Within r²SCANh, cubic CsPbCl3 [Pm-3m] is found to have an elastic stiffness coefficient c33 of 57.2 GPa, an elastic stiffness coefficient c44 of 5.5 GPa and an elastic stiffness coefficient c66 of 5.5 GPa. Experiment gives it a C44 of 5.04 GPa (by ultrasound).
orthorhombic BeSiN2 [Pna21] was studied in r²SCANh, where its elastic stiffness coefficient c33 equals 552 GPa, its elastic stiffness coefficient c44 equals 171 GPa and its elastic stiffness coefficient c66 equals 199 GPa.